According to r²SCAN, Sn5CrHf12C6 (P-62m, #189) has a largest site-resolved magnetic moment of 3.85 μB, a saturation magnetization of 0.00 T, a modulus of the electron spin polarization P(E_F) of 0.00 % and an E(lowest non-FM order) − E(FM) of -22 meV per magnetic atom.

According to r²SCAN+U, CdI2-type cobalt(IV) oxide has a largest site-resolved magnetic moment of 1.04 μB, a saturation magnetization of 0.00 T and an E(lowest non-FM order) − E(FM) of -18.4 meV per magnetic atom.

According to r²SCAN, Ni3La7Ca2N9 (C2/m, #12) has a largest site-resolved magnetic moment of 0.58 μB, a saturation magnetization of 0.07 T, a modulus of the electron spin polarization P(E_F) of 83 % and an E(lowest non-FM order) − E(FM) of 4 meV per magnetic atom.

According to r²SCAN, PdLi3Te2 (Immm, #71) has a largest site-resolved magnetic moment of 0.25 μB, a saturation magnetization of 0.00 T, a modulus of the electron spin polarization P(E_F) of 0.00 % and an E(lowest non-FM order) − E(FM) of -5 meV per magnetic atom.

At the r²SCAN+U level, MoFeMn2O6 (P1, #1) shows a largest site-resolved magnetic moment of 4.07 μB and a saturation magnetization of 0.63 T. Experiment gives MoFeMn2O6 (R3) an ordered moment of 3.8 μB (for Mn, 10 K, powder neutron diffraction).

At the r²SCAN level, Zr2Mn2YLi3N6 (Cm, #8) shows a largest site-resolved magnetic moment of 3.50 μB, a saturation magnetization of 0.00 T and an E(lowest non-FM order) − E(FM) of -329 meV per magnetic atom.

At the r²SCAN level, Fe12Ti12N5 (F-43m, #216) shows a largest site-resolved magnetic moment of 2.57 μB, a saturation magnetization of 0.74 T, a modulus of the electron spin polarization P(E_F) of 10 % and an E(lowest non-FM order) − E(FM) of 94 meV per magnetic atom.

At the r²SCAN+U level, Ni2LaNO5 (C2/m, #12) (remark: the magnetic order is undecided) shows a largest site-resolved magnetic moment of 1.65 μB, a saturation magnetization of 0.00 T, a modulus of the electron spin polarization P(E_F) of 0.00 % and an E(lowest non-FM order) − E(FM) of -25 meV per magnetic atom.

At the r²SCAN+U level, Cr2GeO5 (P-3m1) shows a largest site-resolved magnetic moment of 2.37 μB, a saturation magnetization of 0.00 T and an E(lowest non-FM order) − E(FM) of -11 meV per magnetic atom.

According to r²SCAN+U, Al6Ni2O11 (P-1, #2) has a largest site-resolved magnetic moment of 1.68 μB, a saturation magnetization of 0.00 T and an E(lowest non-FM order) − E(FM) of -5 meV per magnetic atom.

At the r²SCAN level, Ga6Co7Cr3 (P4/mmm, #123) (remark: the magnetic order is undecided) shows a largest site-resolved magnetic moment of 2.20 μB, a saturation magnetization of 0.21 T and a modulus of the electron spin polarization P(E_F) of 43 %.

At the r²SCAN level, CrV8Hf3 (P-4m2, #115) shows a largest site-resolved magnetic moment of 3.23 μB, a saturation magnetization of 0.00 T, a modulus of the electron spin polarization P(E_F) of 0.00 % and an E(lowest non-FM order) − E(FM) of -7 meV per magnetic atom.

According to r²SCAN, SrBi2NiSe5 (P-1) has a largest site-resolved magnetic moment of 0.57 μB, a saturation magnetization of 0.00 T and a modulus of the electron spin polarization P(E_F) of 0.00 %.

According to r²SCAN, RuMg (C2, #5) has a largest site-resolved magnetic moment of 0.87 μB, a saturation magnetization of 0.00 T, a modulus of the electron spin polarization P(E_F) of 0.00 % and an E(lowest non-FM order) − E(FM) of -13 meV per magnetic atom.

At the r²SCAN level, IrBi2O5 (C2/c, #15) shows a largest site-resolved magnetic moment of 0.30 μB, a saturation magnetization of 0.00 T and an E(lowest non-FM order) − E(FM) of -19 meV per magnetic atom.

According to r²SCAN+U, Mn3Li8Ge4O15 (Cm, #8) has a largest site-resolved magnetic moment of 3.90 μB, a saturation magnetization of 0.00 T and an E(lowest non-FM order) − E(FM) of -161 meV per magnetic atom.

According to r²SCAN, Tc2CaBaO6 (R3, #146) has a largest site-resolved magnetic moment of 1.49 μB, a saturation magnetization of 0.00 T and an E(lowest non-FM order) − E(FM) of -334 meV per magnetic atom.

According to r²SCAN+rVV10, MnFeSe2I (P21/c) has a largest site-resolved magnetic moment of 4.32 μB, a saturation magnetization of 0.00 T and an E(lowest non-FM order) − E(FM) of -276 meV per magnetic atom.

At the r²SCAN+rVV10 level, Fe4CoNiPd2Al8 (I4/mmm) shows a largest site-resolved magnetic moment of 2.36 μB, a saturation magnetization of 0.15 T and a modulus of the electron spin polarization P(E_F) of 9 %.

At the r²SCAN level, Pd6Mn2B (P4/mmm, #123) shows a largest site-resolved magnetic moment of 4.34 μB, a saturation magnetization of 0.84 T, a modulus of the electron spin polarization P(E_F) of 52 % and an E(lowest non-FM order) − E(FM) of 29 meV per magnetic atom.

At the r²SCAN level, HfMnNiZn2Ge4 (Cmcm) shows a largest site-resolved magnetic moment of 2.73 μB, a saturation magnetization of 0.00 T, a modulus of the electron spin polarization P(E_F) of 0.00 % and an E(lowest non-FM order) − E(FM) of -7 meV per magnetic atom.

According to r²SCAN, Sr3FeN3 (P63/m) has a largest site-resolved magnetic moment of 1.70 μB, a saturation magnetization of 0.00 T, a modulus of the electron spin polarization P(E_F) of 0.00 % and an E(lowest non-FM order) − E(FM) of -61.3 meV per magnetic atom.

At the r²SCAN level, CaMnO3 (Cmcm) shows a largest site-resolved magnetic moment of 2.48 μB, a saturation magnetization of 0.00 T and an E(lowest non-FM order) − E(FM) of -7 meV per magnetic atom. Measurements on CaMnO3 (perovskite, Pnma) find an ordered moment of 2.7 μB (for Mn, 97% of Mn as Mn4+).

At the r²SCAN+U level, WMnSrO6 (P21/c, #14) shows a largest site-resolved magnetic moment of 2.53 μB, a saturation magnetization of 0.00 T and an E(lowest non-FM order) − E(FM) of -9 meV per magnetic atom.

According to r²SCAN+U, Mn3V2O8 (manganese(II) orthovanadate) (Cmce, #64) (remark: the magnetic order is undecided) has a largest site-resolved magnetic moment of 4.16 μB, a saturation magnetization of 0.38 T and an E(lowest non-FM order) − E(FM) of -18 meV per magnetic atom. In the lab, it shows an ordered moment of 3.9 μB (for Mn, 3.04 K, neutron powder diffraction).

According to r²SCAN, MnMoZr (Imma, #74) has a largest site-resolved magnetic moment of 2.75 μB, a saturation magnetization of 0.00 T, a modulus of the electron spin polarization P(E_F) of 0.00 % and an E(lowest non-FM order) − E(FM) of -74 meV per magnetic atom.

At the r²SCAN level, Ga2CoMn2 (I4/mmm, #139) shows a largest site-resolved magnetic moment of 3.54 μB, a saturation magnetization of 1.10 T, a modulus of the electron spin polarization P(E_F) of 7 % and an E(lowest non-FM order) − E(FM) of 17 meV per magnetic atom.

At the r²SCAN level, OsAc6O12 (R-3, #148) (remark: the magnetic order is undecided) shows a largest site-resolved magnetic moment of 0.91 μB, a saturation magnetization of 0.07 T and an E(lowest non-FM order) − E(FM) of 0.0 meV per magnetic atom.

According to r²SCAN+U, Cu3NiO5 (P-1) has a largest site-resolved magnetic moment of 1.62 μB, a saturation magnetization of 0.00 T and an E(lowest non-FM order) − E(FM) of -32 meV per magnetic atom.

According to HSE, SnIn3Fe3CoO12 (P63mc, #186) (remark: the magnetic order is undecided) has a largest site-resolved magnetic moment of 3.85 μB and a saturation magnetization of 0.00 T.

At the r²SCAN+rVV10 level, Mn2GeSe5 (P-3, #147) shows a largest site-resolved magnetic moment of 4.06 μB, a saturation magnetization of 0.46 T, a modulus of the electron spin polarization P(E_F) of 89 % and an E(lowest non-FM order) − E(FM) of 13 meV per magnetic atom.

According to r²SCAN, Li3FeN2 (Pmna) has a largest site-resolved magnetic moment of 3.15 μB, a saturation magnetization of 0.00 T and an E(lowest non-FM order) − E(FM) of -650.1 meV per magnetic atom.